First-principles data

At the DFT (LDA) level, wurtzite InN (P63mc) (+1.5% shear strain between [1-100] and [0001]) (remark: without LO-TO splitting) shows a highest phonon wavenumber at q = 0 (without LO–TO splitting) of 579 cm-1. Experiment gives InN (F-43m) a highest zone-centre phonon of 457 cm⁻¹ (film, Raman scattering). According to MACE-MPA-0+D3(BJ) (machine-learned potential), hexagonal C6N6O3 (#176) has an elastic stiffness c44 of 3.06 GPa and a VRH Poisson's ratio of 0.337. At the PBEsol+D3 level, orthorhombic In2SbPS6 (#31) shows a computed E_g^dir of 1.067 eV. At the r2SCAN+D3(BJ) level, monoclinic Ga2Ge2O7 (#12) (remark: without LO-TO splitting) shows a highest phonon wavenumber at q = 0 (without LO–TO splitting) of 1097 cm-1. According to hybrid DFT (HSE06), cubic lead metasilicate (#221) (-4.5% (001) biaxial strain, out-of-plane dimension fixed) has a computed band gap E_g of 3.50 eV. According to DFT-PBEsol, NiAs-type magnesium selenide ((0001) in-plane biaxial strain of +1%) has an E(ε) − E(0) of 1.327 meV/atom and a ⟨σ_∥⟩ (tension positive) of 1.445 GPa. According to DFT-PBEsol, monoclinic TbFCl2 (#15) has a volume per atom of 20.4 Å^3/atom. At the DFT-PBEsol level, tetragonal NaLaVO4 (#129) (remark: not the ground state) shows a volume per atom of 12.6 Å^3/atom. At the MACE-MPA-0 (machine-learned potential) level, triclinic Al6N2P2SbAs (#1) shows a lowest optical-branch frequency at the BZ center (negative for an imaginary mode) of 78.10 cm-1. At the r2SCAN+D3(BJ) level, monoclinic SrPdO3 (#12) ((010) in-plane biaxial strain of +2%) shows a computed band gap E_g of 1.64 eV. At the GW (G0W0@PBE) level, tetragonal SrNbNO2 (#99) (+4.5% shear deformation between [100] and [001]) shows a computed E_g^dir of 3.295 eV. Experimentally, unstrained SrNbNO2 (perovskite, I4/mcm) has a band gap of 1.8 eV (powder, UV-vis diffuse reflectance spectroscopy). According to DFT-PBEsol, monoclinic Ag2HgSiSe3Te (#8) has an incompressibility of 47 GPa. At the MACE-MPA-0 (machine-learned potential) level, TiV (Pm-3m) (remark: not the ground state) shows an incompressibility of 93 GPa. According to hybrid DFT (HSE06), monoclinic HfZr2PtS8 (#12) has a computed band gap E_g of 1.30 eV. At the DFT-PBEsol level, tetragonal RbMg4Sb3 (#123) (pressure: 2 GPa) shows a lowest optical-branch frequency at the BZ center (negative for an imaginary mode) of 58.63 cm-1. According to TASK, rhombohedral Pt3SO5 (#146) has an effective mass of electrons of 1.11 mₑ. According to hybrid DFT (HSE06), tetragonal MgLa2 (#139) has a DOS near E_F (about ±0.2 eV) of 0.984 states/eV per atom and a Fermi velocity averaged over the Fermi surface of 3.394 10⁵ m/s. At the r2SCAN+rVV10 level, monoclinic MoO2I2 (#15) (remark: without LO-TO splitting) shows a highest phonon wavenumber at q = 0 (without LO–TO splitting) of 815 cm-1. According to DFT-PBEsol, monoclinic HgBeS2 (#8) has a computed E_g^dir of 1.115 eV. At the hybrid DFT (HSE06) level, hexagonal YScNi4Ga2 (#187) shows a DOS near E_F (about ±0.2 eV) of 0.469 states/eV per atom. At the optB88-vdW level, InGaAl2SbAs3 (Cm) shows a DOS near E_F (about ±0.4 eV) of 0.430 states/eV per atom. According to r2SCAN+SOC, PtIn2 (Fm-3m) (+3% shear strain between [110] and [001]) has a DOS near E_F (about ±0.2 eV) of 0.368 states/eV per atom, a Fermi velocity averaged over the Fermi surface of 11.30 10⁵ m/s, an E(ε) − E(0) of 2.288 meV/atom and a τ_shear of 1.024 GPa. According to hybrid DFT (HSE06), orthorhombic ordered YIn0.5Al0.5 (#38) (using the Y2InSn cell parameters) (remark: doubtful) has a Fermi velocity averaged over the Fermi surface of 3.120 10⁵ m/s. At the PET-OMAD-S (machine-learned potential) level, rhombohedral KInS2 (#160) shows an incompressibility of 46 GPa. According to GW (G0W0@r2SCAN), tetragonal SrMg2Bi2 (#139) ((001) in-plane biaxial strain of +1%) has a computed E_g^dir of 0.632 eV. At the hybrid DFT (HSE06) level, Fr2CuF5 (P4/mmm) (remark: without LO-TO splitting) shows a highest phonon wavenumber at q = 0 (without LO–TO splitting) of 495 cm-1. According to HSE12s, cubic FeRhCoSi (#216) (+2% [001] uniaxial strain) has a computed band gap E_g of 0.00 eV. According to HISS+SOC, tetragonal tantalum digermanide (#139) has a lowest optical-branch frequency at the BZ center (negative for an imaginary mode) of 170.9 cm-1. According to DFT (r2SCAN), In3GaP4 (P-4m2) has a lowest optical-branch frequency at the BZ center (negative for an imaginary mode) of 62.13 cm-1, a mean phonon thermal conductivity κ_ph at a temperature of 300 K of 40.46 W/mK, a κ_L (⊥ c, 300 K) of 42.76 W/mK, a lattice thermal conductivity parallel to c (300 K) of 35.86 W/mK and an average lattice thermal conductivity of the isotopically pure crystal at 300 K of 41.20 W/mK. At the LAK level, tetragonal Mg2PbSiAs4 (#82) shows a ΔE_f of -0.31 eV per atom. At the r2SCAN+rVV10 level, orthorhombic TaPt2 (#63) shows a DOS near E_F (about ±0.2 eV) of 0.356 states/eV per atom. At the hybrid DFT (HSE06) level, tetragonal Sr2CaRuO6 (#87) (remark: doubtful) shows a computed band gap E_g of 0.66 eV.